Formula  Symmetry  Case  experiment  Theory  Result
TaNbGaC  Pm  1 + 1 superlattice  -  PBEsol+SOC  N(E) within ~0.4 eV of EF 0.339 states/eV per atom
Hf2InN  R-3m  -  -  MS0  N(E) within ~0.4 eV of EF 0.357 states/eV per atom
TiS  P6_3/mmc  -  formation enthalpy = -269.8 kJ/mol (thermochemical tables of Kubaschewski et al.)  PET-MAD-S 1.6 (machine-learned potential)  E_form -1.62 eV atom⁻¹
ZnWN2  P6_3mc  -  -  r2SCAN  V/N 10.6 Å^3/atom
ZnSiSbAs  I212121  1 + 1 superlattice  -  PET-OMat-S (machine-learned potential)  bulk elastic modulus 56 GPa
FeNi4  I4/m  -  -  MEAM (force field)  C44 114.5 GPa; polycrystalline Poisson's ratio ν (Hill average) 0.300; longitudinal acoustic velocity (polycrystalline average) 5.824 km/s; polycrystalline transverse sound velocity 3.115 km/s; elastic Debye temperature θD 463.0 K
ScCu4Sn  F-43m  -  -  r2SCAN  E_form -0.21 eV atom⁻¹
ordered Sc0.5In0.5N  P-4m2  1 + 1 superlattice  -  TPSS  V/N 15.3 Å^3/atom
CrWB8  P2/m  1 + 1 superlattice  -  PBEsol+DMFT  maximum long-time d-shell magnetic moment in the paramagnetic phase 0.000 Bohr magnetons; largest unscreened (instantaneous) d-shell local moment 1.796 Bohr magnetons; effective mass enhancement 1.073
ordered PbCdS1.5Se0.5  R3m  -  -  r2SCAN  theoretical bandgap energy 1.06 eV
Ti4AlGaO2  P-6m2  1 + 1 superlattice  -  r2SCAN  N(E) within ~0.4 eV of EF 0.592 states/eV per atom
VCuAl  P4/nmm  -  -  r2SCAN  V/N 13.2 Å^3/atom